Crystal & Symmetry & Case & Theory & Result & experimental value \\
\hline
WMoS4 & P-6m2 & - & r2SCAN+rVV10 & bulk modulus K 56 GPa & - \\
Lu$_{2}$Cu$_{3}$FeO$_{6}$ & C2/m, No. 12 & - & r2SCAN+U & mean atomic volume 13 A^3/atom & - \\
Cu$_{2}$HgSiTe$_{4}$ & I$\bar{4}$, No. 82 & - & Boltzmann equation in r2SCAN & relative coherence contribution to the lattice thermal conductivity at 300 K (BTE, r2SCAN) 3.92 %; lattice thermal conductivity anisotropy ratio κ$_{max}$/κ$_{min}$ at 300 K (BTE, r2SCAN) 1.18; κ$_{lat}$ along the lowest-conductivity axis (T = 300 K, BTE, r²SCAN) 1.64 W/m·K; average relative linewidth ⟨Γ/ω⟩ at 300 K from the r2SCAN phonon Boltzmann equation 2.74 %; κ$_{l}$,avg (300 K, phonon BTE, r2SCAN) 1.84 W/m·K & - \\
NiZn$_{2}$Ga & P6$_{3}$/mmc, No. 194 & - & r²SCAN & ρ(300 K) for 8 nm × 8 nm wire (r2SCAN, SOC-corrected where applicable) 16.0 uOhm cm; r2SCAN Drude scattering time τ of electrons at 300 K, including any SOC correction 14.9 fs; phonon-limited resistivity at 77 K from the Ziman formula (r2SCAN, including any spin-orbit correction) 1.31 uOhm cm; unscreened free-carrier plasma energy (r2SCAN meta-GGA, any SOC correction included) 6.47 eV; temperature coefficient of the phonon-limited resistivity at 300 K (r2SCAN, with any spin-orbit correction) 0.358 % per K; ratio of the resistivity along the least conductive direction to that along the most conductive 2.31 & - \\
tantalum oxytribromide & P4$_{2}$/mnm, No. 136 & - & r2SCAN+rVV10 & magnetic moment per atom 0.0 Bohr magnetons per atom & - \\
calcium telluride & P6$_{3}$/mmc, No. 194 & - & HSE06 & theoretical E$_{gap}$ 2.4 eV & CaTe (Fm-3m): optical gap 4.1 eV \\
Al$_{2}$Ti$_{2}$SnSi$_{2}$O$_{13}$ & P312, No. 149 & temperature: 300 & Boltzmann equation in the hybrid HSE06 & average lattice thermal conductivity at 300 K from the Boltzmann transport equation (HSE06) 14.09 W/m·K; smallest eigenvalue of κ$_{lat}$ (HSE06, phonon BTE, T = 300 K) 10.81 W/m·K; highest-to-lowest directional ratio of lattice thermal conductivity κ$_{l}$ at 300 K obtained by solving the BTE with HSE06 1.45; mode-averaged relative phonon linewidth ⟨Γ/ω⟩ (HSE06 + BTE, 300 K) 1.10 %; fractional contribution of the wave-like channel to κ$_{ph}$ at T = 300 K (BTE, HSE06 force constants) 3.00 % & - \\
Mg$_{4}$B$_{6}$O$_{13}$(110) surface & I$\bar{4}$3m, No. 217 & - & r²SCAN & ionisation energy 7.4 eV & - \\